Crystal  Symmetry  System  Method  Remark  Result  measured
TaTi2HfSi8  Pm  -  DFT (r2SCAN)  -  volume per atom 14.9 Å3/atom  -
Zr2HfN3  I4/mmm  -  DFT (PBEsol)  -  calculated density 9.570 g/cm³; mean nearest-neighbor separation 2.240 Å  -
CrTi2N3  Immm  -  DFT (PBE)  -  maximum distance from N to its first-shell neighbors 2.153 Å  -
TaSi3Ge4  P-43m  -  DFT (LDA)  -  N(E) within ~0.2 eV of E_F 0.438 states/eV per atom; Hill shear modulus 24.39 GPa; Hill Young's modulus E_H 66.56 GPa; second-order elastic constant C11 107.0 GPa; second-order elastic constant C12 69.16 GPa; second-order elastic constant C44 28.93 GPa  -
ZnCdS2  P3m1  ordered P3m1 structure with 12% unlike-atom pairs  rSCAN  doubtful: it includes the strain energy of another functional's geometry  energy per atom referenced to the P3m1-ordered phase with 25% unlike pairs -0.092 meV/atom  -
SiGe  Pmma  under biaxial strain of -3% in the (100) plane  HSEsol  -  calculated E_gap 0.37 eV  Si0.5Ge0.5 (alloy, amorphous): optical gap 1.43 eV (film, hydrogenated a-Si,Ge:H, about 50 at.% Ge, magnetron sputtered, Tauc plot)
MgCr2O4  Fd-3m  -  DFT (PBE)  not the ground state  volume per atom 10.7 Å3/atom  volume 10.33 Å³/atom (diffraction)
Co3Pd3FeMn  Amm2  -  DFT (LDA)  -  N(E) within ~0.2 eV of E_F 1.114 states/eV per atom; spin polarisation of the electronic states near the Fermi level -35.71 %; max. atomic spin moment m_s 3.180 μ_B  -
ZrSn4S10  P-3m1  +0.8% biaxial strain in the (0001) plane  vdW-DF  -  strain energy 1.222 meV/atom; avg. in-plane stress (+ = tension) 0.936 GPa  -
NiPtTa2Si4  Pm  -  DFT (PBEsol)  -  average nearest-neighbor distance at the 10-coordinate Ta site 2.766 Å  -
PbMgLi2  Fm-3m  -  SCAN  -  volume per atom 19.1 Å3/atom  volume 19.49 Å³/atom (diffraction)
TiCr2S4  C2/m  -  DFT (PBEsol)  -  shortest S–neighbor distance in the first coordination shell 2.324 Å; maximum distance from S to its first-shell neighbors 2.455 Å  -
WC-type NbN  P-6m2  at 6 GPa  DFT (r2SCAN)  -  volume per atom 10.7 Å3/atom  NbN (P-6m2) at ambient pressure: volume 10.44 Å³/atom (diffraction)
AlTlSe2  I4/mcm  with the lattice vectors of TlGaSe2  hybrid DFT (HSE06)  -  calculated lowest direct band-gap energy E_dir 0.815 eV  -
In3AlN4  Pm  -  HSE06@PBE  -  calculated lowest direct band-gap energy E_dir 1.350 eV  -
NbWS4  -  sheet, +2% uniaxial strain in its plane, at right angles to a shortest lattice vector  DFT (PBEsol)  -  a-axis length 3.215 Å; lattice parameter b 5.723 Å; mean nearest-neighbor separation 2.417 Å; thickness excluding van der Waals radii 3.112 Å; shortest Nb–neighbor distance in the first coordination shell 2.438 Å; maximum distance from Nb to its first-shell neighbors 2.480 Å  -
TiW  R-3m  -  PET-OMat-S (machine-learned potential)  -  energy difference ΔE with respect to the P4/mmm phase 123.4 meV/atom  -
Al2Ga2InSb5  R3m  -  PET-OMat-S (machine-learned potential)  -  formation energy per atom -0.12 eV atom⁻¹  -
Bi2OSeCl2  P-4m2  -  DFT (PBE)  -  electron band mass 0.29 m₀  -
Heusler InCu2Y  Fm-3m  -  DFT (r2SCAN)  -  N(E) within ~0.2 eV of E_F 0.319 states/eV per atom; avg. Fermi velocity v_F 7.215 10⁵ m/s; Hill shear modulus 41.68 GPa; Hill Young's modulus E_H 108.9 GPa; second-order elastic constant C11 140.3 GPa; second-order elastic constant C12 70.90 GPa  -
LaNaTe2  R-3m  -  DFT (PBEsol)  -  bulk elastic modulus 29 GPa  -
Ti4NbN5  Immm  -  SevenNet-0 (machine-learned potential)  -  formation energy per atom -1.62 eV atom⁻¹  -
Ni2HgSi  P4/mmm  at 8 GPa  DFT (PBE)  -  calculated E_gap 0.00 eV  -
L12 Fe3Pt  Pm-3m  -  revPBE  -  N(E) within ~0.2 eV of E_F 1.128 states/eV per atom; avg. Fermi velocity v_F 3.099 10⁵ m/s; spin polarisation of the electronic states near the Fermi level -62.95 %; max. atomic spin moment m_s 2.696 μ_B  ordered moment 2.7 μB (ordered fcc, for Fe)
Mo4SSe3Te4  Pm  -1.6% uniaxial strain along [010]  rev-vdW-DF2  -  volume per atom 22.5 Å3/atom  -
Tl3GeF7  P4/mbm  under biaxial strain of -0.8% in the (001) plane  DFT (PBEsol)  -  hole conductivity effective mass (directional harmonic mean) 1.117 m₀; strain energy 0.457 meV/atom; avg. in-plane stress (+ = tension) -0.300 GPa  -
BiFeMn  P-62m  -  DFT (r2SCAN)  -  N(E) within ~0.2 eV of E_F 0.633 states/eV per atom; spin polarisation of the electronic states near the Fermi level -29.27 %; max. atomic spin moment m_s 3.916 μ_B  -
CrTa2N3  Immm  -  SevenNet-l3i5 (machine-learned potential)  without LO-TO splitting  highest-frequency Γ mode without LO–TO splitting 632 cm⁻¹  -
MoWB4  P-6m2  -  DFT (PBE)  -  formation energy per atom -0.39 eV atom⁻¹  -
ScTe  P63/mmc  -1.5% axial strain in the [11-20] direction  PET-OMAD-S (machine-learned potential)  -  strain energy 0.854 meV/atom; axial stress under uniaxial loading (tensile positive) -0.779 GPa  -
TiSiO4  P2  under biaxial strain of +1% in the (010) plane  DFT (LDA)  doubtful  hole conductivity effective mass (directional harmonic mean) 1.991 m₀  -
AlIn4N4As  Imm2  -  rev-vdW-DF2  -  N(E) within ~0.2 eV of E_F 0.152 states/eV per atom  -